| Formula | Symmetry | experimental value | Theory | Average volume per atom [Å3/atom] |
|---|---|---|---|---|
| LuNbO4 | Cmmm, No. 65 | - | DFT-r2SCAN | 12.8 |
| La4Al3GaO12 | R-3 | - | MACE-MPA-0 (machine-learned potential) | 11.4 |
| hexagonal GeO2 | - | volume 13.53 Å³/atom (diffraction) | rigid-ion Morse (force field) | 16.6 |
| Ga3Al3As2PSb3 | P31m, No. 157 | - | DFT-PBE | 26.1 |